When Ba5Te3SSe in Cm (+1.8% shear strain between [001] and [010]) is calculated with HSE06 hybrid DFT, the min. optical phonon freq. at Γ (imag. as negative) is 44.88 cm^-1.

We ran r2SCAN meta-GGA on SbGaS₃ in R3c (remark: doubtful) and found that its ε_∞ (isotropic average) is 10.81 and its direction-averaged n(0) is 3.288.

Measurements on Sr2Sb2O7 (Imma) find a band gap of 3.86 eV (powder, UV-vis diffuse reflectance). We ran GW (G₀W₀@r2SCAN) on weberite strontium pyroantimonate and found that its theoretical band gap is 3.85 eV.

When HfZrN2 in Pmma is calculated with DFT (PBEsol) (remark: without LO-TO splitting), the highest Γ-point phonon frequency is 653 cm^-1.

When Cs₂SrSe₂O₈ in R3̄m is calculated with MACE-MPA-0 (machine-learned potential), the cell volume per atom is 19.0 A^3/atom.

We ran DFT-LDA on PbZn₃SeTe₃ in Pmm2 and found that its cell volume per atom is 29.5 A^3/atom.

We ran r2SCAN meta-GGA on VCuGa₂ in P4/mmm and found that its E_form is -0.21 eV/atom.

When Se₂O in C2 is calculated with optPBE-vdW (remark: doubtful: it relaxed to a cell whose proportions differ from the given one's by over 8%), the E_form is -0.21 eV/atom.